compound & space group & case & experiment & functional & theoretical band gap [eV] \\
\hline
magnesium orthogermanate & No. 164 & on the lattice of Mg2SiO4 & Mg2GeO4 (spinel, Fd-3m): optical gap 5.1 eV (film, spectroscopic ellipsometry) & hybrid DFT (HSE06) & 5.80 \\
rutile tungsten dioxide & No. 136 & - & - & HISS & 0.00 \\
ZrAgAl & No. 187 & - & - & r2SCAN-L & 0.00 \\
NaAgSe & No. 67 & - & - & DD-RSH-CAM & 3.42 \\
CrB-type ScSi & Cmcm & -2% uniaxial strain along [010] & unstrained ScSi (Cmcm): band gap 0 eV (metallic, no gap) & HISS & 0.00 \\
TaIrRhZn & No. 119 & - & - & LAK & 0.00 \\
La2Co2AlSi & P4mm & - & - & HISS & 0.00 \\
ordered InBr$_{0.6}$I$_{0.4}$ & No. 12 & - & - & sX-LDA & 1.27 \\
GaSc4InN6 & P3m1 & - & - & hybrid DFT (HSE06) & 1.50 \\
ordered Rb$_{0.8}$Li$_{0.2}$I & No. 166 & - & - & EV93 & 4.38 \\
K$_{2}$SnHfSe$_{4}$ & No. 10 & - & - & HISS+SOC & 0.73 \\
ordered La$_{3}$GeSe$_{0.5}$S$_{1.5}$ & No. 5 & - & - & hybrid DFT (HSE06) & 0.00 \\
barium orthostannate & No. 55 & - & - & hybrid DFT (HSE06) & 3.60 \\
Sn$_{2}$PtS$_{3}$Se$_{3}$ & No. 8 & +2% biaxial strain in the (001) plane, other dimensions held & - & mTASK & 1.66 \\
antiperovskite Mg$_{3}$NAs & No. 221 & - & - & hybrid DFT (HSE06) & 2.33 \\
Pt$_{5}$In & No. 189 & +1.6% biaxial strain in the (0001) plane & - & vdW-DF-cx & 0.00 \\
α-silicon nitride & No. 159 & +6.75% shear strain between [0001] and [11-20] & unstrained Si3N4 (P31c): optical gap 5.6 eV (powder, diffuse reflectance edge) & GW (G0W0 from r2SCAN) & 6.35 \\
niobium diphosphide & No. 12 & +1% biaxial strain in the (001) plane & - & AM05 & 0.00 \\
CdIn$_{5}$ & No. 123 & - & - & DFT (LDA) & 0.00 \\
Ca$_{6}$Pd$_{2}$SbAu$_{3}$ & No. 71 & - & - & DFT (PBEsol) & 0.00 \\
indium phosphate & No. 63 & on the lattice of BiPO4 & unstrained InPO4 (orthorhombic, Cmcm): band gap 4.5 eV & DD-RSH-CAM & 4.26 \\
Ba3FeBi2O9 & P-3m1 & +4.5% shear strain between [11-20] and [1-100] & - & hybrid DFT (HSE06) & 0.00 \\
InGa4AsBi4 & R3m & - & - & r2SCAN+D3(BJ) & 0.00 \\
B20 nickel monosilicide & No. 198 & -3% biaxial strain in the (001) plane, other dimensions held & unstrained NiSi (Pnma): band gap 0 eV (metallic, no gap) & LDA (VWN) & 0.00 \\
BaPt$_{2}$As & No. 122 & -3% uniaxial strain along [110] & - & HISS & 0.00 \\
lead metatantalate & No. 123 & +2.25% uniaxial strain along [001] & - & WC & 1.89 \\
TaPd2 & Immm & +3.6% biaxial strain in the (001) plane, other dimensions held & - & DFT (PBEsol) & 0.00 \\
KAl$_{2}$NbO$_{6}$ & No. 146 & - & - & hybrid DFT (HSE06) & 4.64 \\
SbNO & Cc & - & - & hybrid DFT (HSE06) & 2.75 \\
PbSn & No. 166 & -2% uniaxial strain along [1-100] & - & hybrid DFT (HSE06) & 0.00 \\
Hg3ZnSeTe3 & Pmm2 & +1.6% biaxial strain in the (001) plane & - & HISS & 0.62 \\
Li2MgCl4 & Cmmm & - & - & DD-RSH-CAM & 9.26 \\